DSH+SOC predicts that orthorhombic ScTaN2O in Ima2 has a theoretical lowest direct band-gap energy E_dir of 2.345 eV.
PBE0 predicts that tetragonal SnSi7 in I-42m (at 1 gigapascals) has a theoretical lowest direct band-gap energy E_dir of 1.782 eV.
r2SCAN predicts that rhombohedral BeCd3S2Se2 in R3m has a theoretical lowest direct band-gap energy E_dir of 1.347 eV.
HSE06 predicts that Cu2ThSb2 in P-3m1 (on the lattice of Na2ThSb2) has a theoretical lowest direct band-gap energy E_dir of 0.989 eV.
HSE06 gives Sr2NCl in P63/mmc a theoretical lowest direct band-gap energy E_dir of 3.039 eV.
HSE06 predicts that Ba2LuPO6 in Fm-3m (+1.6% biaxial strain in the (001) plane) has a theoretical lowest direct band-gap energy E_dir of 6.109 eV, an elastic strain energy of 6.127 meV per atom and a mean in-plane stress (negative in compression) of 4.752 GPa.
GW (G0W0@HSE06) predicts that tetragonal CsRbLi2S2 in P4mm has a theoretical lowest direct band-gap energy E_dir of 4.772 eV.
In the lab, SiO2 (P42/mnm) shows an optical gap of 8.75 eV (single crystal, 290 K, optical absorption threshold). PBEsol gives low cristobalite (SiO2) a theoretical lowest direct band-gap energy E_dir of 5.551 eV.
Experimentally, unstrained CuAlSe2 (I-42d) has a band gap of 2.6 eV. HSE06+D3 predicts that CuAu-ordered CuAlSe2 in P-4m2 (ε_[110] = -0.8%, uniaxial) has a theoretical lowest direct band-gap energy E_dir of 2.141 eV, an elastic strain energy of 0.203 meV per atom and a longitudinal stress in uniaxial tension (+) or compression (−) of -0.343 GPa.
vdW-DF-cx gives monoclinic MgY4Se7 in Cm (+3% uniaxial deformation along [010], cell otherwise fixed) a theoretical lowest direct band-gap energy E_dir of 1.177 eV.
HSE06 predicts that monoclinic HgZn2Te3 in C2 has a theoretical lowest direct band-gap energy E_dir of 1.431 eV.
HSE06 gives tetragonal SrMgZnN2 in I4mm a theoretical lowest direct band-gap energy E_dir of 1.095 eV.